DFT-r2SCAN run on Ti2NbRu [Fm-3m] (remark: the magnetic order is undecided) finished: largest atomic moment = 0.28 μB, magnetisation = 0.11 T, size of the spin polarisation at Fermi level = 19 %, lead of parallel spins over the best other order = 1.9 meV per magnetic atom
DFT-r2SCAN run on CaCoNi2 [R-3m] finished: largest atomic moment = 1.99 μB, magnetisation = 0.52 T, size of the spin polarisation at Fermi level = 67 %, lead of parallel spins over the best other order = 23 meV per magnetic atom
DFT-r2SCAN run on Mn3Cr2S8 [Imm2] finished: largest atomic moment = 3.98 μB, magnetisation = 0.33 T, size of the spin polarisation at Fermi level = 5 %, lead of parallel spins over the best other order = -8 meV per magnetic atom
DFT-r2SCAN run on LiMnAuAl [F-43m] finished: largest atomic moment = 4.06 μB, magnetisation = 0.82 T, size of the spin polarisation at Fermi level = 38 %, lead of parallel spins over the best other order = 67 meV per magnetic atom
r2SCAN+U run on spinel Co2TiO4 [Fd-3m] finished: largest atomic moment = 2.61 μB, magnetisation = 0.93 T, lead of parallel spins over the best other order = 6 meV per magnetic atom; vs observed: Co2TiO4 (alloy, Fd-3m): ordered moment 2.11 μB (for Co, 1.6 K, neutron powder diffraction)
DFT-r2SCAN run on CrAsO4 [Pnma] finished: largest atomic moment = 2.38 μB, magnetisation = 0.00 T, lead of parallel spins over the best other order = -1 meV per magnetic atom
DFT-r2SCAN run on Li5V3Te7O30 [P1] (remark: the magnetic order is undecided) finished: largest atomic moment = 0.74 μB, magnetisation = 0.00 T, lead of parallel spins over the best other order = -1 meV per magnetic atom
DFT-HSE06 run on MnCrO4 [P21/c] finished: largest atomic moment = 2.62 μB, magnetisation = 1.06 T, lead of parallel spins over the best other order = 4 meV per magnetic atom; vs observed: Mn0.5Cr0.5O2 (alloy, orthorhombically distorted rutile, CaCl2 type, Pnnm): saturation moment per atom 0.107 μB
DFT-PBE run on AgNiCrF6 [F-43m] finished: largest atomic moment = 2.43 μB, magnetisation = 0.48 T, lead of parallel spins over the best other order = 21 meV per magnetic atom
r2SCAN+rVV10 run on CsRbCr2Br6 [Cc] finished: largest atomic moment = 3.50 μB, magnetisation = 0.00 T, lead of parallel spins over the best other order = -37 meV per magnetic atom
r2SCAN+rVV10 run on Cu(OH)F [Cc] finished: largest atomic moment = 0.71 μB, magnetisation = 0.00 T, lead of parallel spins over the best other order = -5.9 meV per magnetic atom
DFT-r2SCAN run on LiMn3O6 [Cm] finished: largest atomic moment = 3.14 μB, magnetisation = 0.00 T, lead of parallel spins over the best other order = -32 meV per magnetic atom
DFT-PBEsol run on Mn3B10 [C2/m] (remark: the magnetic order is undecided) finished: largest atomic moment = 0.48 μB, magnetisation = 0.01 T, size of the spin polarisation at Fermi level = 9 %, lead of parallel spins over the best other order = 0.0 meV per magnetic atom
DFT-r2SCAN run on MgTi2CrPd2 [P4/mmm] finished: largest atomic moment = 1.85 μB, magnetisation = 0.09 T, size of the spin polarisation at Fermi level = 8 %, lead of parallel spins over the best other order = 8 meV per magnetic atom
r2SCAN+U run on NiCrF6 [R-3] finished: largest atomic moment = 1.77 μB, magnetisation = 0.00 T, lead of parallel spins over the best other order = -14 meV per magnetic atom
r2SCAN+U run on Pb2TiVO6 [P4mm] finished: largest atomic moment = 0.71 μB, magnetisation = 0.00 T, lead of parallel spins over the best other order = -23 meV per magnetic atom